DFT results

hybrid DFT (HSE06) predicts that Sr2OsH6 (Fm-3m) has a calculated band gap of 3.68 eV. r2SCAN+rVV10 gives BiInSe3 (P21/m) a calculated band gap of 1.05 eV. In the lab, BiInSe3 (alloy, R-3m) shows a band gap of 0.85 eV (film, optical). hybrid DFT (HSE06) predicts that Pb2Ti3O8 (C2/m, No. 12) has a calculated band gap of 2.83 eV. hybrid DFT (HSE06) gives Cs2CoF5 (P4/mmm) a calculated band gap of 4.10 eV. an optimally tuned hybrid with spin-orbit coupling predicts that Bi2(SeO4)(TeO3)2 (C2/c) has a calculated band gap of 5.01 eV. hybrid DFT (HSE06) gives NaMgAs (P4/nmm) a calculated band gap of 1.82 eV. hybrid DFT (HSE06) gives Ca(SH)2 (calcium hydrogen sulfide) (P-3m1, No. 164) a calculated band gap of 4.68 eV. hybrid DFT (HSE06) gives defect chalcopyrite cadmium gallium telluride a calculated band gap of 2.02 eV.